DFT results

## AlAsIn4P4 in Cm, on the lattice of In4AlP4Sb
GGA-PBE results
calculated minimum direct band gap: 0.316 eV

## Ge2HfO6Ti in Fm-3m
GGA-PBE results
lowest zone-centre optic mode frequency (negative when imaginary): -249.6 cm^-1

## AlGa2Sb3 in P3m1
HSE06@PBE results
calculated minimum direct band gap: 1.064 eV

## S4SnTi in P2/m, at 4 GPa
PBE+D3(BJ) results
V/N: 19 Å3/atom

## Co4RuSi10 in C2/m, +1.5% uniaxial strain along [010]
PET-OMat-S (machine-learned potential) results
V/N: 13 Å3/atom

## CdCo3O4 in Pm-3m
PET-OMat-S (machine-learned potential) results
remark: not the ground state; without LO-TO splitting
ω_max(Γ): 526 cm^-1

## C2TaV in P4/mmm
LDA results
V/N: 10 Å3/atom

## MoO6W in Pmm2, -2% biaxial strain in the (010) plane
PET-OMat-S (machine-learned potential) results
E_strain: 15.57 meV atom⁻¹
direction-averaged in-plane stress σip (positive for tension): -9.330 GPa

## Hf2Se3Te in P-3m1
PBE+D3(BJ) results
V/N: 25 Å3/atom

## BaHfO6SrTi in F-43m, -2.4% biaxial strain in the (001) plane
GGA-PBEsol results
direction-averaged in-plane stress σip (positive for tension): -10.57 GPa

## CsF3Sr in R-3c
LAK results
ΔHf: -3.8 eV atom⁻¹

## Ge2O6Ti in C222
GGA-PBE results
remark: doubtful
directionally averaged hole effective mass (harmonic mean): 3.512 m_0

## AgF5Li4 in R-3m, +1% biaxial strain in the (0001) plane
LDA results
E_strain: 0.904 meV atom⁻¹
direction-averaged in-plane stress σip (positive for tension): 1.644 GPa

## GeHf3O8 in R3m
HSE06@PBE results
calculated minimum direct band gap: 6.088 eV

## delta-WN in P-6m2
revPBE results
electronic DOS in a window of about ±0.2 eV centered on the Fermi energy: 0.500 states/eV per atom
average vF: 7.182 10⁵ m/s

## CoO2Pt in R-3m
LAK results
V/N: 11 Å3/atom

## cubic Cl3CsPb
PET-OMAD-S+D3(BJ) (machine-learned potential) results
longitudinal sound velocity vl (polycrystalline): 3.002 km s⁻¹
isotropic aggregate VS: 1.513 km s⁻¹
Debye temperature from elastic wave velocities: 155.6 K
measured: longitudinal speed of sound 2.594 km/s (cubic perovskite, single crystal, 323 K, isotropic Hill average from single-crystal elastic constants, ultrasonic pulse), transverse speed of sound 1.166 km/s (cubic perovskite, single crystal, 323 K, isotropic Hill average from single-crystal elastic constants, ultrasonic pulse), Debye temperature 119 K (cubic perovskite, 323 K, from elastic constants, from Hill average velocities, pulse ultrasonic elastic constants)

## BaO6SrTi2 in P4/mmm
GGA-PBEsol results
V/N: 12 Å3/atom

## Ta5N6 in P63/mcm
MACE-MPA-0 (machine-learned potential) results
V/N: 11 Å3/atom
measured: volume 10.92 Å³/atom (diffraction)

## BN2Sc in Aem2
rev-vdW-DF2 results
electronic DOS in a window of about ±0.2 eV centered on the Fermi energy: 0.050 states/eV per atom

## GeSnO4 in Cmmm
GGA-PBE results
remark: without LO-TO splitting
ω_max(Γ): 744 cm^-1

## Ni4Si3Zn3 in Pm
SevenNet-0 (machine-learned potential) results
V/N: 13 Å3/atom

## HfO6Pb2Ti in I4/m
GGA-PBE results
lowest zone-centre optic mode frequency (negative when imaginary): -70.72 cm^-1
average high-frequency dielectric constant: 7.302

## Al2AsB4N5 in P3m1, on the lattice of Al2B4N5P
PBE+D3(BJ) results
calculated E_gap: 0.0 eV